C6H2Cl2O4 (P21/c): calculated and measured properties

Volume. Calculations give 12.72 Å³/atom with HSE06+D3, 12.54 Å³/atom with HSE06+D3(BJ), 11.11 Å³/atom with PBEsol+D3(BJ), 12.1 Å³/atom with rVV10, 12.21 Å³/atom with r²SCAN+D4, 12.29 Å³/atom with PET-OMat-S+D3(BJ) (machine-learned potential) and 12.14 Å³/atom with r²SCAN+D3(BJ). Experiment gives 12.31 Å³/atom (100 K, diffraction).